First-principles data

crystal & symmetry & system & functional & remark & result & experiment \\
\hline
boron nitride (BN) & - & atomically thin sheet & GGA-PBEsol & - & calculated largest spacing between adjacent energy levels near the Fermi level 4.545 eV; calculated E$_{LUMO}$ − E$_{HOMO}$ 4.545 eV & - \\
rutile titanium dioxide & P4$_{2}$/mnm & neutral O interstitial, 24-atom cell & PBE0 & - & calculated largest spacing between adjacent energy levels near the Fermi level 4.298 eV; calculated E$_{LUMO}$ − E$_{HOMO}$ 4.298 eV & undoped TiO2 (rutile, P42/mnm): band gap 3.05 eV \\
ordered Ge$_{1.5}$Si$_{1.5}$N$_{4}$ & P-6 & neutral Si antisite on the N site (next to 3 Si), 28-atom cell & r²SCAN & doubtful & cell spin magnetic moment 0.499 Bohr magnetons; largest single-site spin moment (m$_{max}$) 0.140 Bohr magnetons & - \\
Pt$_{2}$CdSn & P-6m2 & - & GGA-PBE & - & cell volume per atom 20.8 A^3/atom & - \\